Computed values

* ScGaAl₂As₄ (P4/mmm): HSE06 hybrid DFT computed bandgap energy 0.00 eV
* tetragonal Ba122: revPBE (remark: doubtful) computed bandgap energy 0.00 eV [experimental value: BaFe2As2 (phase not stated): band gap = 0 eV (a metal, no gap)]
* WC-type niobium nitride, under an applied pressure of 3 GPa: DFT (PBEsol) computed bandgap energy 0.00 eV [experimental value: NbN (Fm-3m) at ambient pressure: band gap = 0 eV (a metal, no gap)]
* Sc₂H₃P₃O₉ (P6₃/m), (0001)-plane biaxial strain: +3.6%, cell clamped out of plane: DFT-LDA computed bandgap energy 4.33 eV
* Ru₃IrO₈ (Cmmm), (010) in-plane biaxial strain of +2%: DFT (PBEsol) computed bandgap energy 0.00 eV
* Si2CO6 (C222): HSE06@PBE computed bandgap energy 7.90 eV
* CeHf₃Si₄ (Pm), uniaxial strain ∥ [100]: -0.5%: DFT (PBEsol) computed bandgap energy 0.00 eV
* ordered Mg₀.₅Zn₀.₅O (P-4m2), (001)-plane biaxial strain: +2%, cell clamped out of plane: HSE06@PBE computed bandgap energy 3.44 eV [experimental value: Mg0.5Zn0.5O (alloy, P63mc): band gap = 4.5 eV (film)]
* NiAs2 (C2/c), +1% uniaxial strain along [001]: r2SCANh (remark: doubtful: the k-points may have missed a band edge, or a crossing of bands) computed bandgap energy 1.03 eV [experimental value: unstrained NiAs2 (β, rammelsbergite, marcasite type, Pnnm): band gap = 0.05 eV (ceramic, approximate thermal gap from 400-500 K data, sintered sample, resistivity versus temperature)]
* wurtzite HgS (P63mc): rev-vdW-DF2 computed bandgap energy 0.00 eV [experimental value: HgS (P3121): band gap = 2.0 eV (red form)]
* vacancy-ordered double perovskite cesium tellurium chloride (Fm-3m), under an applied pressure of 1 GPa: DFT-LDA computed bandgap energy 2.37 eV [experimental value: Cs2TeCl6 (Fm-3m) at ambient pressure: optical gap = 2.51 eV (powder, optical absorption edge)]
* AuAsP₂O₇ (C2): PBE0@PBE computed bandgap energy 4.41 eV
* CdCaCl₄, nanosheet: HSE06@PBE computed bandgap energy 5.38 eV
* HfTiS4 (P-4m2): revPBE+U computed bandgap energy 0.66 eV
* K₂BiNbO₆ (Pmm2): HSE03 computed bandgap energy 0.00 eV
* CsLi₆BiO₆ (R-3m): PBE0@PBE computed bandgap energy 3.68 eV
* Sn₂OH₂ (C2/m), (010) in-plane biaxial strain of -1.5%: HSE06@PBE computed bandgap energy 0.66 eV
* ZrTiMo2Si4 (Pmm2): revTPSS computed bandgap energy 0.00 eV
* orthorhombic TiNiSi (Pnma), (001) in-plane biaxial strain of +1.5%: DFT (PBEsol) computed bandgap energy 0.00 eV
* alpha-cesium lead bromide, (001) in-plane biaxial strain of -0.75%: LAK computed bandgap energy 2.31 eV
* BeBr2 (Ibam), +1.5% uniaxial strain along [001]: HSE06@PBE computed bandgap energy 6.48 eV
* TiTe₂ (titanium ditelluride) (P6₃/mmc): r2SCAN+rVV10 computed bandgap energy 0.00 eV [experimental value: TiTe2 (P-3m1): band gap = 0 eV (metallic, no gap)]
* BTiN₂Cl (I-4m2): HSEsol computed bandgap energy 2.35 eV
* Pb₃S₂Se (I4/mmm), (001) in-plane biaxial strain of -0.5%: DFT (PBEsol) (remark: doubtful: the gap is so narrow that the bands may be crossed or inverted) computed bandgap energy 0.12 eV